DFT results

Task: estimate the HSE12s result for As-site P (site 2 of 3) in Ga$_3$AlAs$_3$Sb in #160 (1 in 12).
Answer: calculated largest energy gap near the Fermi level 0.747 eV and calculated energy gap between occupied and unoccupied states 0.747 eV

Q: What does LDA give for a neutral native I interstitial in Ca$_2$AsI in #166 (28-atom cell)?
A: The cell spin magnetic moment is 1 μ_B and the largest local spin magnetic moment μ$_{spin}$ is 0.272 μ_B.

Q: What does GGA-PBEsol give for a neutral Co vacancy (site 3 of 3) in IrCo$_6$Pt in #47 (32-atom cell, from the pure elements)?
A: The formation enthalpy is 1.94 eV.

Task: estimate the PBEsol+D3 result for BaAg$_2$SnTeS$_2$Se in #1 (remark: doubtful: it includes the strain energy of another functional's geometry).
Answer: enthalpy of formation -0.71 eV atom⁻¹

Q: What does GGA-PBEsol give for an isolated sheet of niobium disulfide in #160 (1 layer)?
A: The work function φ is 5.35 eV.

Q: What does r²SCAN give for In-site Cd in silver indium selenide in #166 (1 in 7)?
A: The N(E) within ~0.4 eV of E$_F$ is 0.353 states/eV per atom.

Task: estimate the vdW-DF2 result for Mn$_{16}$SiGe in #12.
Answer: enthalpy of formation 0.03 eV atom⁻¹

Task: estimate the GGA-PBEsol result for a neutral Cr vacancy in CrBO$_4$ in #82 (30-atom cell).
Answer: average displacement of first-nearest-neighbor atoms away from the defect site -0.040 Å and maximum host-atom displacement Δr$_{max}$ 1.128 Å

Task: estimate the GGA-PBEsol result for the (11$\bar{2}$0) facet of Cr$_2$ZnC in #166 (4.2 Å film).
Answer: net spin moment 0.46 μB/atom

Task: estimate the WC result for the (001) surface of Rb in I4/mmm (5.3 Å film).
Answer: calculated band gap E$_g$ 0.00 eV
Experimentally, bulk Rb (phase not stated) has a band gap of 0 eV (a metal, no gap).

Task: estimate the HISS result for a (001)-oriented film of Co$_2$Pt (about 11 Å thick, with Rh for the outermost Co).
Answer: calculated band gap E$_g$ 0.00 eV

Task: estimate the BLYP result for the (11$\bar{2}$0) facet of In$_4$AlN$_2$As$_3$ in #160 (7.8 Å film) (remark: doubtful: it includes the strain energy of another functional's geometry).
Answer: surface energy γ 0.21 J/m2

Q: What does HSE give for the (1 1 0) facet of Co$_4$PdAl$_5$ in #123 (4.0 Å film)?
A: The calculated band gap E$_g$ is 0.00 eV.

Task: estimate the SOGGA result for Y-site Ta (site 1 of 2) in cubic yttria in #206 (1 in 16) (remark: doubtful: the moment doesn't fit the electron count, so bands are partly filled on this k-mesh).
Answer: cell spin magnetic moment 0.594 μ_B and largest local spin magnetic moment μ$_{spin}$ 0.501 μ_B

Q: What does r²SCAN give for Mo$_2$Sn$_3$Te$_{10}$ in #12?
A: The N(E) within ~0.4 eV of E$_F$ is 0.596 states/eV per atom.

Task: estimate the r²SCAN result for monoclinic iron(III) niobate in #13.
Answer: unit cell dimension a 4.659 Å, b lattice parameter 5.630 Å and c-axis lattice parameter 4.980 Å
Experimentally, it has a = 4.65, b = 5.616, c = 4.996 Å (monoclinic, ordered wolframite type, powder, 300 K, XRD Rietveld refinement, on the paper's own axes).

Q: What does HSE give for a neutral Mg vacancy (site 3 of 3) in Mg$_5$VO$_6$ in #12 (36-atom cell) (remark: doubtful)?
A: The calculated largest energy gap near the Fermi level is 2.543 eV.

Q: What does r²SCAN give for neutral antisite Nb on the Ta sublattice (site 1 of 2) in Ta$_2$NbV$_3$N$_6$ in #174 (36-atom cell, from the pure elements)?
A: The formation enthalpy is 0.11 eV.

Q: What does r²SCAN+D3(BJ) give for InGaAlP3 in Cmc21 (remark: doubtful)?
A: The m$_e$* is 0.34 m0.

Task: estimate the GGA-PBEsol result for the (11$\bar{2}$0) facet of MgSc$_4$AgZn$_2$ in #166 (9.6 Å film).
Answer: surface energy γ 1.33 J/m2

Task: estimate the r²SCAN result for NiCu$_3$ in #166.
Answer: volume per atom 11.1 Å³/atom

Q: What does LDA give for BaNb$_7$O$_9$ in #123?
A: The N(E) within ~0.4 eV of E$_F$ is 0.298 states/eV per atom.

Task: estimate the GGA-PBEsol result for the (1 1 0) facet of Ni$_7$Cu$_3$ in #12 (10.1 Å film).
Answer: N(E) within ~0.2 eV of E$_F$ 1.371 states/eV per atom, spin polarization ratio near the Fermi energy -65.66 % and largest local spin magnetic moment μ$_{spin}$ 0.673 μ_B

Q: What does TM give for Y-site Sc in YAG (YAG) in #230 (1 in 12)?
A: The calculated largest energy gap near the Fermi level is 4.333 eV and the calculated energy gap between occupied and unoccupied states is 4.333 eV.
In the lab, undoped Y3Al5O12 (Ia-3d) shows a band gap of 6.5 eV.

Q: What does HSE give for a (100) film of Nb8V2Mo (about 8 Å thick (on the ordered crystal's own axes), with W for the outermost V) (remark: doubtful)?
A: The N(E) within ~0.2 eV of E$_F$ is 0.729 states/eV per atom.

Q: What does WC give for neutral antisite Zr on the Ti sublattice (site 2 of 3) in Zr$_2$Ti$_3$NbN$_6$ in #6 (24-atom cell)?
A: The N(E) within ~0.4 eV of E$_F$ is 0.370 states/eV per atom.

Q: What does r²SCAN give for Sn$_3$SiSeO$_7$ in #5?
A: The enthalpy of formation is -1.55 eV atom⁻¹.

Q: What does MACE-MPA-0 (machine-learned potential) give for Bi-site Li (site 2 of 2) in bismuth tantalate in #2 (1 in 4)?
A: The substitutional energy is 1.27 eV.

Q: What does r²SCAN give for neutral antisite Sr on the Cu sublattice (site 2 of 2) in SrCu$_3$O$_4$ in #65 (32-atom cell) (remark: doubtful)?
A: The cell spin magnetic moment is 3 μ_B and the largest local spin magnetic moment μ$_{spin}$ is 0.584 μ_B.

Q: What does PET-OMat-S (machine-learned potential) give for Y$_3$Au$_5$ in #189?
A: The enthalpy of formation is -0.85 eV atom⁻¹.

Q: What does r²SCAN give for the (11$\bar{2}$0) facet of Pd$_2$TeSe$_6$ in #162 (10.1 Å film)?
A: The mean nearest-neighbour distance is 2.508 Å, the separation of the film's two opposite outermost atomic planes is 9.034 Å and the minimum nearest-neighbour distance is 2.422 Å.

Q: What does GGA-PBEsol give for the (11$\bar{2}$0) facet of Ba$_2$PdGe in #160 (6.7 Å film)?
A: The surface energy γ is 0.61 J/m2.